Calculations on ordered Cs0.5K0.5GeCl3 (space group P4/mmm) with PBEsol yield a cell length a of 5.167 angstrom, a c of 10.35 angstrom, a crystal density of 3.185 g/cm^3, an average distance from each atom to its closest neighbor of 2.788 angstrom, a minimum distance from Ge to its nearest neighbors of 2.558 angstrom and a distance from germanium to the furthest atom in its first coordination sphere of 2.617 angstrom. Calculations on HfSi6C7 (space group R3m) with PET-OMAD-S (machine-learned potential) yield a ΔEf of -0.16 eV atom⁻¹. Calculations on rock-salt zirconium(III) nitride (biaxially strained by +1% in the (001) plane) with r2SCAN yield a density of states within about 0.2 eV of the Fermi energy of 0.332 states/eV per atom, a mean Fermi speed of 10.19 10⁵ m/s, a strain energy per atom of 4.381 meV per atom and an average in-plane stress (tensile positive) of 5.823 GPa. With PBE0@PBE, we obtain for α-quartz silicon(IV) oxide (space group P3221) (biaxially strained by -2% in the (0001) plane) a calculated minimum direct band gap of 8.691 eV. As measured, unstrained SiO2 (P42/mnm) has an optical gap of 8.75 eV (single crystal, 290 K, optical absorption threshold). Calculations on Zn3CdSn2O8 (space group Pm) (-3.6% uniaxial strain along [001]) with r²SCAN+D3(BJ)-ATM yield a calculated minimum direct band gap of 1.365 eV. With PBE, we obtain for calcium wolframate (space group I41/a) (biaxially strained by -3% in the (001) plane, cell otherwise fixed) an average distance from each atom to its closest neighbor of 1.904 angstrom, a minimum distance from Ca to its nearest neighbors of 2.407 angstrom and a distance from calcium to the furthest atom in its first coordination sphere of 2.443 angstrom. With PBEsol, we obtain for Mg14SnSb (space group Amm2) (-2.4% biaxial strain in the (001) plane) (remark: doubtful) a strain energy per atom of 7.985 meV per atom. With BLYP, we obtain for LiIrAu (space group Imma) (-2.4% strain applied along the [100] axis) a density of states within about 0.2 eV of the Fermi energy of 0.357 states/eV per atom. With PBE, we obtain for Cs2KInI6 (space group Fm-3m) (biaxially strained by -1.2% in the (001) plane) a volume of 47.2 Å³ per atom. Calculations on Fe3Pt2Ni3 (space group P4mm) with PBE yield a volume of 12.6 Å³ per atom. With PBE, we obtain for ordered CuGa0.5Al0.5O2 (space group P2/m) (remark: doubtful) a reciprocal of the direction-averaged inverse hole effective mass of 1.125 m₀. Calculations on Li2NdMn3 (space group P6/mmm) with PBE yield a volume of 17.7 Å³ per atom. With PET-OMat-S (machine-learned potential), we obtain for HfTa2Si6 (space group C222) a K0 of 167 GPa. Calculations on 15R-SiC (space group R3m) (+1.2% biaxial strain in the (0001) plane) with PBEsol yield a cell length a of 3.117 angstrom, a c of 37.70 angstrom, a crystal density of 3.148 g/cm^3, an average distance from each atom to its closest neighbor of 1.894 angstrom, a minimum distance from C to its nearest neighbors of 1.892 angstrom and a distance from carbon to the furthest atom in its first coordination sphere of 1.905 angstrom. In the lab, unstrained SiC (15-layer polytype, R3m) shows a = 3.08, c = 37.7 Å. In the lab, unstrained SiC (15R, R3m) shows a density of 3.21 g/cm³. With r2SCAN, we obtain for Cs2PtCl3I3 (space group R3m) (remark: doubtful: it includes the strain energy of another functional's geometry) a ΔEf of -1.30 eV atom⁻¹. With r2SCAN, we obtain for Mn3RhN (space group Pm-3m) (+2.4% biaxial strain in the (001) plane) (remark: doubtful) a density of states within about 0.2 eV of the Fermi energy of 1.363 states/eV per atom.